Calculated properties

Q: What does PET-MAD-S 1.6 (machine-learned potential) give for SrCa3Te2S2 (space group Cmmm)?
A: The volume is 29.0 Å^3/atom.

Q: What does DFT (PBEsol) give for Au3In (space group Pmmn) (+1.5% biaxial strain in the (001) plane)?
A: The volume is 18.1 Å^3/atom.
When unstrained Au3In (Pmmn) is measured, the volume is 17.98 Å³/atom (diffraction).